Computed values

InB3N2As2 in Pmm2 | rVV10 (remark: without LO-TO splitting) | ω_max(Γ): 1473 cm^-1
L12 Au3Ni | PET-OMat-S (machine-learned potential) (remark: without LO-TO splitting) | ω_max(Γ): 160 cm^-1
Ru5HfN6 in P-6m2 | MACE-MPA-0 (machine-learned potential) (remark: doubtful: it relaxed to a cell whose proportions differ from the given one's by over 8%; without LO-TO splitting) | ω_max(Γ): 871 cm^-1
VCuI2F in P2/m | PET-OMat-S (machine-learned potential) (remark: without LO-TO splitting) | ω_max(Γ): 261 cm^-1
ScInN2 in P-4m2 | GGA-PBEsol (remark: without LO-TO splitting) | ω_max(Γ): 588 cm^-1
AlPdMg2 in F-43m | PET-MAD-S 1.6 (machine-learned potential) (remark: without LO-TO splitting) | ω_max(Γ): 325 cm^-1
TaSnC2 in P-4m2 | GGA-PBEsol (remark: without LO-TO splitting) | ω_max(Γ): 642 cm^-1
β′-RuNb, at p = 6 GPa | PET-OMat-S (machine-learned potential) (remark: without LO-TO splitting) | ω_max(Γ): 165 cm^-1
AlInCu2O4 in P-3m1 | SevenNet-0 (machine-learned potential) (remark: without LO-TO splitting) | ω_max(Γ): 741 cm^-1
RhZn in Pm-3m | optB88-vdW (remark: without LO-TO splitting) | ω_max(Γ): 215 cm^-1
Zn7MgS8 in Pm | SevenNet-l3i5 (machine-learned potential) (remark: without LO-TO splitting) | ω_max(Γ): 358 cm^-1
2H-silver indium oxide, -2% equibiaxial strain in (0001) | DFT-LDA (remark: without LO-TO splitting) | ω_max(Γ): 678 cm^-1 [observed: unstrained AgInO2 (3-layer polytype, R-3m): highest zone-centre phonon = 614 cm⁻¹ (powder, Raman)]
CuPt-ordered AlGaAs2 in R3m, [1-100] axis strained uniaxially by +1.5% | GFN1-xTB (tight binding) (remark: without LO-TO splitting) | ω_max(Γ): 321 cm^-1
SnGe in Fm-3m | GGA-PBE (remark: without LO-TO splitting) | ω_max(Γ): 126 cm^-1
CuI (cuprous iodide) in P4/nmm | PBE+D3(BJ) (remark: without LO-TO splitting) | ω_max(Γ): 155 cm^-1 [observed: CuI (F-43m): highest zone-centre phonon = 126 cm⁻¹ (300 K, inelastic neutron scattering)]
GaFeMn in P63/mmc | MACE-MPA-0 (machine-learned potential) (remark: without LO-TO splitting) | ω_max(Γ): 267 cm^-1
M'-type gadolinium tantalate | GGA-PBE (remark: without LO-TO splitting) | ω_max(Γ): 777 cm^-1
Ag3Ta in Pm-3m, using the TaIr3 cell parameters | GGA-PBE (remark: without LO-TO splitting) | ω_max(Γ): 209 cm^-1
Mo2Nb in P-3m1 | GGA-PBEsol (remark: without LO-TO splitting) | ω_max(Γ): 240 cm^-1
GeSSe in P3m1 | SevenNet-l3i5+D3(BJ) (machine-learned potential) (remark: without LO-TO splitting) | ω_max(Γ): 323 cm^-1
AlMo in Cmmm, [100] axis strained uniaxially by +3% | r²SCAN (remark: without LO-TO splitting) | ω_max(Γ): 361 cm^-1
Al2CuRu in Amm2 | PET-OMat-S (machine-learned potential) (remark: without LO-TO splitting) | ω_max(Γ): 382 cm^-1
Zn2HgCdS4 in P3m1, (0001)-plane biaxial strain: +2.4%, cell clamped out of plane | SevenNet-0 (machine-learned potential) (remark: without LO-TO splitting) | ω_max(Γ): 284 cm^-1
GaAs (gallium(III) arsenide) in P63/mmc | rVV10 (remark: without LO-TO splitting) | ω_max(Γ): 299 cm^-1 [observed: GaAs (F-43m): highest zone-centre phonon = 269 cm⁻¹ (far-infrared ellipsometry)]